Computed values

CdZn7S8 [Pm] | LDA | calculated largest energy gap near the Fermi level 1.634 eV | calculated highest occupied to lowest unoccupied eigenvalue gap 1.634 eV
stannite-type Cu2CdSnTe4, Se on the Te site (Se_Te), 1 in 16 | r2SCAN | substitutional energy -0.25 eV
CsAlCl4 [Pnma] | AK13 | calculated largest energy gap near the Fermi level 8.345 eV | calculated highest occupied to lowest unoccupied eigenvalue gap 8.345 eV
Zr2InN MAX phase, Bi on the In site (Bi_In), 1 in 8 | SG4 (remark: doubtful: it includes the strain energy of another functional's geometry) | substitutional energy 0.32 eV
(001) NaAsS2 surface [C2/c], 13.7 Å film | r2SCAN | CBM depth below vacuum 3.89 eV
V5Ir [Cmmm], (010) surface, 6.2 Å film | r2SCAN | work function 4.76 eV
Au7AgIn2Sn2 [C2/m], Al on the Sn site (Al_Sn), 1 in 4 | r2SCAN | unit-cell parameter a 5.558 Å | lattice constant b 5.558 Å | c-axis lattice parameter 17.39 Å | mean distance between the dopant and its 5 nearest neighbours 2.790 Å | per-atom volume change ΔV/V_0 -1.308 %
(11-20) MgAu2ZnAl surface [P3m1], 8.9 Å film | r2SCAN | surface energy γ 0.97 J m-2
(10-10) Sc3Pt4In surface [R-3m], 5.3 Å film | PBEsol | surface energy γ 1.45 J m-2
FeCoPt2 [I4/mmm] | PBEsol | softest optical mode frequency at q = 0 (negative if unstable) 99.55 cm^-1
rutile HfO2 | PBEsol | calculated largest energy gap near the Fermi level 3.886 eV | calculated highest occupied to lowest unoccupied eigenvalue gap 3.886 eV; vs expt.: HfO2 (phase not stated): band gap = 5.65 eV (300 K)
RaTe, (110) film, about 13 Å thick | HSE06 | CBM depth below vacuum 2.15 eV
(11-20) MoRu4Co surface [P-6m2], 8.1 Å film | PBEsol | magnetization M 0.30 μB per atom
RuSi4P4 [P1] | HSE06 | calculated largest energy gap near the Fermi level 2.238 eV | calculated highest occupied to lowest unoccupied eigenvalue gap 2.238 eV; vs expt.: optical gap = 1.9 eV (at an unstated temperature, by diffuse reflectance)
hexagonal GeSb4Te7, Mo on the Sb site (Mo_Sb) (site 2 of 2), 1 in 12 | LDA | net spin magnetisation per cell 3.001 μB | maximum atom-resolved spin moment 1.934 μB
(10-10) ZrTiSn surface [P-62m], 6.4 Å film | PBEsol | surface energy γ 2.12 J m-2
Hg2Zn3CdS2Se4 [P1] | PET-OMat-S+D3(BJ) (machine-learned potential) | formation energy per atom -0.51 eV/atom
(001) CsO3 surface [P21/c], 7.7 Å film | PBEsol (remark: doubtful: the cells may differ in a second way, such as a distortion that only some of them made, so their differences needn't come from the stated change) | IP 3.96 eV
AgAl [P4/nmm] | r2SCAN | unit-cell parameter a 2.856 Å | c-axis lattice parameter 16.23 Å | crystal density 6.768 g/cm3 | average nearest-neighbor distance 2.817 Å | shortest interatomic distance 2.798 Å
WNi3 [I4/mmm], neutral W vacancy, 36-atom cell, W-rich | r2SCAN | formation energy 1.31 eV
WMnFeAl [F-43m], neutral Mn on the W site (Mn_W), 32-atom cell | r2SCAN (remark: doubtful: the run may have ended in a false, metastable or unconverged electronic or spin state) | mean outward relaxation of the nearest neighbours around the defect 0.014 Å | maximum displacement of a host atom from its unrelaxed position 0.056 Å
chalcopyrite ZnSnAs2 [I-42d], Au on the Zn site (Au_Zn), 1 in 8 | HSE06 (remark: doubtful: it includes the strain energy of another functional's geometry) | substitutional energy 1.44 eV
SrPdRhGe2 [P4/nmm], neutral N interstitial defect (N_i), 30-atom cell, from the pure elements | r2SCAN+SOC (remark: doubtful: it includes the strain energy of another functional's geometry) | formation energy 0.85 eV
Ag4CdGe2S7 [Cc] | r2SCAN+rVV10 | formation energy per atom -0.42 eV/atom